First-principles data

## Nb8Tl in Fmmm
rev-vdW-DF2 results
density of states within about 0.2 eV of the Fermi level: 0.947 states/eV per atom

## Fe3Ge in Fm-3m
r2SCAN+rVV10 results
volume: 11.8 Å³/atom
experiment: Fe3Ge (P63/mmc): volume = 12.21 Å³/atom (diffraction)

## ZrSe2Br2 in C2/m
HSE06+D3 results
theoretical band gap: 2.07 eV

## AcHgO6I in P312, +1.5% equibiaxial strain in (0001)
PBEsol results
energy relative to the unstrained cell: 4.370 meV/atom
mean in-plane stress, positive in tension: 2.998 GPa

## lithium tetrafluoroaluminate in Cmmm
PET-MAD-S 1.6 (machine-learned potential) results
volume: 9.7 Å³/atom

## BaAg2AlS4 in I222
PBEsol results
formation energy: -0.97 eV/atom

## HgCrF6 in R-3
PBEsol results
formation energy: -2.06 eV/atom

## MoPtTe4 in P-3m1
r2SCAN+rVV10 results
density of states within about 0.2 eV of the Fermi level: 0.338 states/eV per atom
spin polarisation near the Fermi level: 64.16 %
largest spin moment on one atom: 2.285 μB

## Ti2AgH2 in I4/mmm
LDA results
formation energy: -0.39 eV/atom

## ordered Mg0.2Zn0.8S0.8Se0.2 in R3m
r²SCAN results
lattice constant a: 3.885 Å
lattice constant c: 47.74 Å
density: 3.936 g/cm³
mean distance to the nearest neighbour: 2.357 Å

## Cs2KNa3F6 in C2
r²SCAN results
mean distance from the K site to its 5 nearest neighbours: 2.498 Å

## SrAg2GeS2Se2 in C2
r2SCAN+rVV10 results
hole mass (harmonic mean over directions): 0.379 m_e

## Zr3BN in R32
r²SCAN results
volume: 15.5 Å³/atom

## RbKLi2Se2 in P4mm
PBEsol+D3(BJ) results
volume: 23.4 Å³/atom

## SnCuGe in F-43m
SOGGA results
lowest optical phonon at the zone centre (negative if imaginary): 126.5 cm⁻¹

## ordered Ga2Al0.5In0.5NAs2 in P1
SOGGA11 results
formation energy: -0.17 eV/atom